First-principles data

With DFT-HSE06, we obtain for ordered Na<sub>0.5</sub>Li<sub>0.5</sub>O (space group Cmmm, no. 65) a mean atomic volume of 12.5 Å3/atom. With DFT-HSE06, we obtain for ordered CuCNSe<sub>0.75</sub>S<sub>0.25</sub> (space group R3m, no. 160) a mean atomic volume of 19.8 Å3/atom. Calculations on InPdZr<sub>6</sub> (space group I4/mmm, no. 139) with DFT-r2SCAN yield a mean atomic volume of 21.8 Å3/atom. Calculations on magnesium selenite (space group Pnma, no. 62) with DFT-r2SCAN yield a mean atomic volume of 11.3 Å3/atom. With MACE-MPA-0 (machine-learned potential), we obtain for RhLaSi (space group P2<sub>1</sub>3, no. 198) a mean atomic volume of 22.3 Å3/atom. Calculations on Ga<sub>3</sub>Zr<sub>5</sub> (space group I4/mcm, no. 140) with PET-OMAD-S (machine-learned potential) yield a mean atomic volume of 19.3 Å3/atom. With DFT-r2SCAN, we obtain for Pd<sub>3</sub>ZnIr<sub>4</sub>La<sub>4</sub> (space group P2/m, no. 10) a mean atomic volume of 19.3 Å3/atom. Calculations on Ti2TaNbRu2Al10 (space group I4/mmm) with SOGGA yield a mean atomic volume of 15.1 Å3/atom. With DFT-PBEsol, we obtain for Zn<sub>4</sub>Ag<sub>4</sub>Au<sub>5</sub> (space group I4/m, no. 87) a mean atomic volume of 15.9 Å3/atom. Calculations on Zn4Ga6Al5In (space group C2/m) with DFT-r2SCAN yield a mean atomic volume of 16.8 Å3/atom. Calculations on WNbSi<sub>2</sub>C<sub>4</sub> (space group P3m1, no. 156) with PET-OMat-S (machine-learned potential) yield a mean atomic volume of 12.1 Å3/atom. Calculations on Cr<sub>7</sub>Mo<sub>6</sub> (space group R-3m, no. 166) with DFT-r2SCAN yield a mean atomic volume of 13.5 Å3/atom. Calculations on ScNbPt2Sn2 (space group Pmn21) with DFT-r2SCAN yield a mean atomic volume of 20.8 Å3/atom. With DFT-PBEsol, we obtain for ordered Cd<sub>0.6</sub>Zn<sub>0.4</sub>Te<sub>0.8</sub>Se<sub>0.2</sub> (space group Cm, no. 8) a mean atomic volume of 30.2 Å3/atom. Experiment gives Co2Si (Pnma) a volume of 10.89 Å³/atom (diffraction). Calculations on dicobalt silicide (space group P6<sub>3</sub>/mmc, no. 194) with CHGNet 0.3.0 (machine-learned potential) yield a mean atomic volume of 10.7 Å3/atom. With DFT-PBEsol, we obtain for fergusonite gadolinium niobate a mean atomic volume of 12.4 Å3/atom.